| Crystal | Symmetry | Case | Theory | Remark | Computed minimum vertical band gap [eV] | measured |
|---|---|---|---|---|---|---|
| rhombohedral Cs5CuSb2 | R-3m | - | HSE06 | - | 1.874 | - |
| orthorhombic NbVO5 | Pmn21 | (001) biaxial strain, ε = +0.8% | DSH | - | 4.747 | - |
| Cd5ZnSSe5 | R3 | +0.5% biaxial strain in the (0001) plane | PBEsol | - | 0.719 | - |
| orthorhombic ScAlTa2O8 | Cmmm | - | AM05 | - | 2.407 | - |
| rhombohedral Y2OSeF2 | R-3m | - | HSE06 | - | 3.851 | - |
| stannite-type Cu2CdSnSe4 | - | - | LC-ωPBE | - | 4.865 | band gap 0.96 eV (tetragonal) |
| GaGe2Sb | I-42d | - | HSE06 | doubtful | 0.256 | - |
| monoclinic CuNbO3 | C2/m | (001) biaxial strain, ε = +1% | GW (G0W0@r2SCAN) | - | 2.379 | unstrained CuNbO3 (C2/m): smallest direct gap 2.09 eV (powder, diffuse reflectance) |